## wurtzite GaN alloyed with Lu at 8.33% of the cation sites, (0001)-oriented film at 0% biaxial strain, single Ga44Lu4N48 special quasirandom structure
DFT-PBEsol results
remark: not checked against measurements
lattice constant a: 3.226 Å
lattice constant c: 5.215 Å

## wurtzite Al0.75Sc0.25N with La on 16.7% of the cation sites, (0001) film at +1% biaxial strain, one quasi-random Al28Sc12La8N48 cell
r²SCAN+rVV10 results
remark: not checked against measurements
lattice constant a: 3.397 Å
lattice constant c: 5.151 Å

## cubic rocksalt (B1) AlN with 45.8% scandium substitution on the cation sublattice, zero pressure, one Al26Sc22N48 SQS
DFT (r2SCAN) results
lattice constant a: 4.279 Å

## LaIr3B2 (space group #191)
DFT (r2SCAN) results
lattice constant a: 5.565 Å
lattice constant c: 3.106 Å
measured: a = 5.543, c = 3.116 Å (diffraction)

## cubic Laves phase YIr2
DFT (r2SCAN) results
lattice constant a: 7.540 Å
measured: a = 7.524 Å (C15 Cu2Mg type)

## Ga and La co-doped wurtzite AlN (16.7% and 16.7% of cation sites, respectively), zero pressure, one Al32Ga8La8N48 SQS
DFT (r2SCAN) results
remark: not checked against measurements
lattice constant a: 3.262 Å
lattice constant c: 5.224 Å

## SrAg2Ge2 (space group I4/mmm)
DFT (r2SCAN) results
lattice constant a: 4.4572 Å
lattice constant c: 10.8174 Å
measured: a = 4.45, c = 10.85 Å (ThCr2Si2 type)

## rutile TiO2 supercell (8 formula units) containing 1 oxygen vacancy and 2 Al substituting for Ti, lowest-energy arrangement considered, (101) film with in-plane lattice parameters fixed to those of RuO2, SG P1, axes as in ideal rutile
DFT (LDA) results
remark: not checked against measurements
lattice constant a: 4.536 Å
lattice constant b: 4.431 Å
lattice constant c: 2.934 Å
volume per formula unit: 29.48 Å³
largest deviation of a cell angle from 90°: 1.6 degrees

## cubic rocksalt (B1) ZnO with 58.3% magnesium substitution on the cation sublattice, zero pressure, one Mg28Zn20O48 SQS
DFT (LDA) results
remark: not checked against measurements
lattice constant a: 4.183 Å

## Gd-substituted Al0.83Sc0.17N in the zinc blende structure, with a Gd cation site fraction of 8.33%, zero pressure, one Al36Sc8Gd4N48 SQS
r²SCAN+rVV10 results
remark: not checked against measurements
lattice constant a: 4.525 Å

## rutile-structured TiO2, (100) film at 0% biaxial strain, space group P42/mnm, the ideal rutile cell's axes
r²SCAN+rVV10 results
remark: not checked against measurements
lattice constant a: 4.584 Å
lattice constant b: 4.584 Å
lattice constant c: 2.951 Å
volume per formula unit: 31.00 Å³

## NaCl-type Al0.83Sc0.17N with O substituting 12.5% of the anions, charge-balanced by vacancies on 4.17% of the cation sites, zero pressure, one Al38Sc8N42O6 SQS
DFT-PBEsol results
remark: not checked against measurements
lattice constant a: 4.127 Å